DFT results

BLYP run on 51R-silicon carbide (remark: doubtful: it includes the strain energy of another functional's geometry) finished: formation energy = -0.28 eV/atom [observed: SiC (phase not stated): formation enthalpy -65.3 kJ/mol (298 K)]
PET-OMAD-S (machine-learned potential) run on WMo2N3 (C2/m), C2/m ordering, 50% unlike pairs finished: formation energy = -0.55 eV/atom
RPBE run on nickel monosilicide (P6_3/mmc), NiAs-type before relaxation finished: formation energy = -0.32 eV/atom [observed: NiSi (Pnma): formation enthalpy -86.3 kJ/mol]
GGA-PBE run on Mn2PbSn2 (Cmce) finished: formation energy = 0.19 eV/atom
MACE-MPA-0 (machine-learned potential) run on Cd2Be2S3Te (P3m1) finished: formation energy = -0.58 eV/atom
GGA-PBEsol run on Mg3Hf2O7 (Cmc2_1) finished: formation energy = -3.16 eV/atom
MS2 run on HfGeO4 (I-4m2) finished: formation energy = -2.66 eV/atom
LAK run on IrPt3Si4 (Pm) (remark: doubtful: it includes the strain energy of another functional's geometry) finished: formation energy = -0.65 eV/atom
GGA-PBE run on KSrWNbO6 (F-43m) finished: formation energy = -2.52 eV/atom
LDA run on greenockite (cadmium sulfide) (remark: doubtful: it includes the strain energy of another functional's geometry) finished: formation energy = -0.68 eV/atom [observed: formation enthalpy -161.9 kJ/mol (single crystal, 298 K)]
GGA-PBE run on MnP-type platinum monogermanide (Pnma) finished: formation energy = -0.46 eV/atom [observed: formation enthalpy -90.79 kJ/mol (direct synthesis calorimetry)]
LDA run on Al4TeSe2S (P3m1) (remark: doubtful: it includes the strain energy of another functional's geometry) finished: formation energy = -0.62 eV/atom
GGA-PBEsol run on tetragonal barium titanate (P4mm) finished: formation energy = -3.22 eV/atom [observed: formation enthalpy -1659.8 kJ/mol, or -3.4405 eV/atom (298 K)]
r²SCAN run on CoPt2NiSi4 (Pm) finished: formation energy = -0.60 eV/atom
optB88-vdW run on HfVAsP (Imm2) (remark: doubtful: it includes the strain energy of another functional's geometry) finished: formation energy = -0.74 eV/atom
MACE-MPA-0 (machine-learned potential) run on YAl3N4 (Pm) finished: formation energy = -1.34 eV/atom
vdW-DF-cx run on LiYAgP2 (Pmmm) finished: formation energy = -0.73 eV/atom
PET-OMAD-S (machine-learned potential) run on Al2B3N4As (Cm) finished: formation energy = -0.69 eV/atom
PET-OMat-S (machine-learned potential) run on Fe3Ni5Pt8 (Amm2) finished: formation energy = -0.16 eV/atom
MACE-MPA-0 (machine-learned potential) run on Al2B4N5As (P3m1) (remark: doubtful: it includes the strain energy of another functional's geometry) finished: formation energy = -0.34 eV/atom
GGA-PBE run on Hf3GeO8 (Pm-3m) (remark: doubtful: it includes the strain energy of another functional's geometry) finished: formation energy = -2.81 eV/atom
LDA run on HgBrI (P-4m2) finished: formation energy = -0.70 eV/atom
GGA-PBE run on RuNi2Sn (Fm-3m) finished: formation energy = 0.09 eV/atom
GGA-PBE run on HgPbSe2 (P3m1) finished: formation energy = -0.37 eV/atom